Task: estimate the PET-OMat-S (machine-learned potential) result for Cr3IrN (Pm-3m).
Answer: volume 11.1 Å^3/atom

Q: What does PBEsol give for Ca3FeRuO8 (R3m, #160)?
A: The total magnetic moment per atom is 0.31 μB/atom.

Q: What does HSE06 give for SiO2 (Ia-3d, #230) (ε_biax = +1.5% in the (111) plane, all other strains zero)?
A: The calculated minimum direct band gap is 7.312 eV.
As measured, unstrained SiO2 (P42/mnm) has an optical gap of 8.75 eV (single crystal, 290 K, optical absorption threshold).

Task: estimate the RPA@PBEsol result for Co3Ni2Cu (P3m1, #156) (remark: doubtful: it includes the strain energy of another functional's geometry).
Answer: formation enthalpy -0.01 eV/atom

Task: estimate the GFN1-xTB (tight binding) result for Cu (+3% strain along the [001] axis, no transverse cell relaxation).
Answer: strain energy 3.592 meV per atom and uniaxial stress σ (positive in tension) 2.498 GPa

Q: What does PBEsol give for NbRuGe (P-6m2)?
A: The bulk elastic modulus is 228 GPa.

Q: What does HSE06 give for Zr6CAs (R-3, #148)?
A: The elastic stiffness coefficient c33 is 201.6 GPa, the elastic stiffness coefficient c44 is 42.29 GPa, the Poisson's ratio (Voigt–Reuss–Hill average) is 0.342, the polycrystalline longitudinal sound velocity is 5.080 km s⁻¹, the v_t (polycrystal) is 2.487 km s⁻¹ and the θ_D^el is 305.6 K.

Q: What does PET-OMat-S (machine-learned potential) give for TaHgCu (P4/nmm, #129)?
A: The volume is 17.7 Å^3/atom.